When GaInP₂ (P3m1) (-1.6% uniaxial strain parallel to [0001]) is calculated with GFN1-xTB (tight binding), the total energy per atom referenced to zero strain is 2.428 meV/atom and the σ_uniaxial (tensile > 0) is -2.043 GPa.

When Ru₂CaSrO₆ (I-42m) is calculated with PBE, the density of states N(E) averaged over approximately EF ± 0.2 eV is 0.460 states/eV per atom, the DOS spin polarization near EF is -45.72 % and the largest on-site spin moment is 1.041 Bohr magnetons.

We ran LDA on AgS (C2/c) (-1.6% biaxial strain in the (001) plane) and found that its density of states N(E) averaged over approximately EF ± 0.2 eV is 0.393 states/eV per atom, its average electron speed at the Fermi level is 5.777 10⁵ m/s, its total energy per atom referenced to zero strain is 1.938 meV/atom and its mean in-plane stress (negative in compression) is -0.989 GPa.

When In₃Fe₆LiSb₃ (P-6m2) is calculated with PBEsol, the enthalpy of formation is 0.02 eV per atom.

We ran PET-OMAD-S (machine-learned potential) on MoW₂Si₆ (C222) (-3% (010) biaxial strain, out-of-plane dimension fixed) (remark: without LO-TO splitting) and found that its top zone-centre optical mode is 466 cm⁻¹.

We ran PBEsol on rock-salt HfC (+2% uniaxial strain parallel to [001]) and found that its density of states N(E) averaged over approximately EF ± 0.2 eV is 0.145 states/eV per atom, its total energy per atom referenced to zero strain is 7.361 meV/atom and its σ_uniaxial (tensile > 0) is 9.293 GPa.

When GeSi₇ (Pm) (applied [010]–[100] shear of +1.5%) is calculated with PET-OMat-S (machine-learned potential), the total energy per atom referenced to zero strain is 0.731 meV/atom and the shear stress is 0.757 GPa.

When Nb₂BiTaLi₄O₁₂ (R3) (+3% axial strain along [0001] at fixed cross-section) is calculated with optB88-vdW, the electron band mass is 2.43 mₑ.

We ran r²SCAN on IrWO₄ (Pmmm) (remark: doubtful: the average over energy may be far from the value at the Fermi level itself, and can even change the other way) and found that its density of states N(E) averaged over approximately EF ± 0.4 eV is 0.465 states/eV per atom.

We ran HSE06@PBE on SnSiO4 (P21) (+3.6% shear strain between [100] and [010]) and found that its computed direct band gap is 4.373 eV.

When Mo₄W₂TaTi (R-3m) (biaxial ε∥ = -1%, (0001) plane) is calculated with PBEsol, the unit-cell parameter a is 4.409 angstrom, the lattice parameter c is 22.09 angstrom, the volumetric mass density is 13.13 g/cm³, the mean nearest-neighbour (NN) spacing is 2.705 angstrom, the minimum distance from Ta to its nearest neighbors is 2.710 angstrom and the d_max from Ta to its first coordination shell is 2.768 angstrom.

We ran r²SCAN on SnCu₂GeO₆ (R3) and found that its mean atomic volume is 10.3 Å3/atom.

When Pb3C2Ge (P63mc) is calculated with PET-OMat-S (machine-learned potential), the lowest zone-center optical phonon frequency (negative if imaginary) is 17.33 cm⁻¹.

We ran PBE on NbTaLi₂O₆ (Pmm2) (remark: doubtful: it includes the strain energy of another functional's geometry) and found that its enthalpy of formation is -2.58 eV per atom.

When AlLi₃H₆ (R-3) (+2% uniaxial strain parallel to [0001]) is calculated with PBE+D3(BJ), the hole effective mass (harmonic mean over directions) is 1.024 mₑ.

When SnCu (P6/mmm) (biaxial ε∥ = -1.2%, (0001) plane) is calculated with LDA, the mean atomic volume is 18.0 Å3/atom. Experiment gives unstrained SnCu (P63/mmc) a volume of 19.33 Å³/atom (diffraction).

We ran PBEsol on YNbO4 (I-4m2) (+1% uniaxial strain along [110]) and found that its mean atomic volume is 14.6 Å3/atom. Experiment gives unstrained YNbO4 (C2/c) a volume of 12.36 Å³/atom (diffraction).

When MgLa2TiO6 (P21/c) (-3% biaxial strain in the (001) plane) is calculated with PET-MAD-S 1.6 (machine-learned potential), the mean atomic volume is 11.7 Å3/atom. In the lab, unstrained MgLa2TiO6 (P21/c) shows a volume of 12.10 Å³/atom (diffraction).

We ran PBE+D3(BJ) on HfSeTe (C2/m) (-1.5% axial strain along [010] at fixed cross-section) and found that its mean nearest-neighbour (NN) spacing is 2.725 angstrom, its minimum distance from Te to its nearest neighbors is 2.878 angstrom and its d_max from Te to its first coordination shell is 2.885 angstrom.

We ran MACE-MPA-0 (machine-learned potential) on Mo₂WTaS₈ (P3m1) (remark: doubtful: it includes the strain energy of another functional's geometry) and found that its enthalpy of formation is -0.88 eV per atom.

We ran PBEsol on simple cubic Ge (Pm-3m) and found that its elastic constant C44 is 8.71 GPa, its Voigt-Reuss-Hill Poisson ratio ν_VRH is 0.361, its polycrystalline P-wave velocity is 4.168 km s⁻¹, its isotropic aggregate VS is 1.943 km s⁻¹ and its Debye characteristic temperature from elastic data is 244.3 K. When Ge (Fd-3m) is measured, the longitudinal speed of sound is 5.41 km/s and the transverse speed of sound is 3.1 km/s (293 K). When Ge (diamond, Fd-3m) is measured, the Poisson's ratio is 0.26 (300 K) and the Debye temperature is 370 K (0 K).

We ran PBE on Al₉Co₂Eu (P6/mmm) (under an applied pressure of 5 GPa) and found that its volume change is -5.104 %.

When TaCu₃Se₂S₂ (Cmm2) (biaxial ε∥ = +2%, (001) plane) is calculated with PBEsol, the mean atomic volume is 21.7 Å3/atom.

We ran PBEsol on α-quartz SiO₂ (P3₂21) (biaxial ε∥ = -0.75%, (11-20) plane) and found that its total energy per atom referenced to zero strain is 0.543 meV/atom and its mean in-plane stress (negative in compression) is -0.720 GPa.

We ran MACE-MPA-0 (machine-learned potential) on Pb₃Sn₃Si₂ (P3m1) (+1% uniaxial strain parallel to [1-100]) and found that its total energy per atom referenced to zero strain is 0.399 meV/atom and its σ_uniaxial (tensile > 0) is 0.382 GPa.

When Sn₂Ge₃SiN₈ (C2) (biaxial ε∥ = +2.4%, (001) plane) is calculated with PBE0@PBE, the computed VBM–CBM gap is 2.73 eV.

When Mo₃SiO₄ (Imm2) (constrained to the Ti₃SiO₄ lattice) is calculated with PBE, the density of states N(E) averaged over approximately EF ± 0.2 eV is 0.653 states/eV per atom.

When Mo₃WS₈ (Imm2) is calculated with LDA, the computed VBM–CBM gap is 0.71 eV.

When In₃TeSeS (Cm) (under an applied pressure of 1.5 GPa) is calculated with PBE+D3(BJ), the hole effective mass (harmonic mean over directions) is 0.259 mₑ.

When MgO (P6₃mc) is calculated with PBE+D4, the electron band mass is 0.34 mₑ.

We ran WC on Heusler Pd₂MnGe (Fm-3m) (+3% (001) biaxial strain, out-of-plane dimension fixed) and found that its density of states N(E) averaged over approximately EF ± 0.2 eV is 0.548 states/eV per atom, its average electron speed at the Fermi level is 5.374 10⁵ m/s, its DOS spin polarization near EF is -1.76 % and its largest on-site spin moment is 3.888 Bohr magnetons.

When NiPtCu₂ (R3m) is calculated with EAM (force field), the lowest zone-center optical phonon frequency (negative if imaginary) is 60.85 cm⁻¹.